With r²SCAN, we obtain for Lu₂Al₂GaN₅ (lutetium aluminum gallium nitride) (R-3m, no. 166) (-1.2% strain applied along the [1-100] axis) a volume of 10.5 Å³/atom.

Calculations on K₂TaBiO₆ (potassium tantalum bismuth oxide) (Fm-3m, no. 225) with DFT-LDA yield a volume of 13.4 Å³/atom.

Calculations on ordered Hf₁.₅Zr₀.₅NbN₃ (P-6m2, no. 187) with rVV10 yield a volume of 11.7 Å³/atom.

Calculations on Nb₂ZnC (niobium zinc carbide) (P6₃/mmc, no. 194) (biaxial ε∥ = +1%, (10-10) plane) with r2SCAN+rVV10 yield a volume of 14.6 Å³/atom.

With MACE-MPA-0 (machine-learned potential), we obtain for AgCNS (Pnnm, no. 58) a volume of 21.7 Å³/atom. Experimentally, AgCNS (Pnnm) has a volume of 20.16 Å³/atom (diffraction).

With HISS, we obtain for Hg₇Se₃Te₄ (R3m, no. 160) a volume of 32.1 Å³/atom.

With HISS, we obtain for CuGe₃NiO₈ (Cm, no. 8) (biaxial ε∥ = -1.5%, (100) plane) a volume of 9.9 Å³/atom.

With B1WC, we obtain for As₂Ga₄NSb (I-42m, no. 121) (P = 1 GPa) a volume of 19.7 Å³/atom.

With r²SCAN, we obtain for Sc₂InYN₄ (scandium indium yttrium nitride) (C2/m, no. 12) a volume of 12.6 Å³/atom.

Calculations on intermetallic PtNi₂Pb (I-4m2, no. 119) with DFT-LDA yield a volume of 14.2 Å³/atom.

Calculations on Mg2BiS (R-3m) with DFT-LDA yield a volume of 21.2 Å³/atom.

Calculations on Zr₂Ru₃PdSi₃ (zirconium ruthenium palladium silicide) (Amm2, no. 38) with r²SCAN yield a volume of 15.2 Å³/atom.

With MACE-MPA-0 (machine-learned potential), we obtain for ordered Sc₀.₅Al₀.₅N (R-3m, no. 166) a volume of 10.0 Å³/atom.

Calculations on Y4Fe4BC3 (I4mm) with r2SCAN+rVV10 yield a volume of 14.9 Å³/atom.

With r²SCAN, we obtain for Sr₂AlFeO₆ (strontium aluminum iron oxide) (Fm-3m, no. 225) (remark: not the ground state) a volume of 10.7 Å³/atom.

With vdW-DF2, we obtain for RhCu (P4/mmm) a volume of 14.7 Å³/atom.

With r²SCAN, we obtain for CsLiCdS₂ (cesium lithium cadmium sulfide) (P3m1, no. 156) a volume of 26.3 Å³/atom.

With MACE-MPA-0 (machine-learned potential), we obtain for Na₂CaCd₂Te₄ (sodium calcium cadmium telluride) (C2/m, no. 12) a volume of 33.5 Å³/atom.

With DFT-LDA, we obtain for 2H-CuAlO2 (P63/mmc) (-4.5% uniaxial strain along [1-100]) a volume of 9.4 Å³/atom. Experimentally, unstrained CuAlO2 (P63/mmc) has a volume of 9.99 Å³/atom (diffraction).

Calculations on Cd₆SSe₃Te₂ (C2, no. 5) with r2SCAN+D4 yield a volume of 29.9 Å³/atom.

Calculations on intermetallic La₆Al₃ZnCd₂ (Cmmm, no. 65) with HSE yield a volume of 28.6 Å³/atom.

Calculations on intermetallic CaLa₂Zn (P4/mmm, no. 123) with r2SCAN+SOC yield a volume of 34.0 Å³/atom.

With r2SCAN+rVV10, we obtain for intermetallic BaPt₂In (R-3m, no. 166) a volume of 25.4 Å³/atom.

With r2SCAN+rVV10, we obtain for CaSr₂Br₆ (calcium strontium bromide) (R-3m, no. 166) a volume of 35.0 Å³/atom.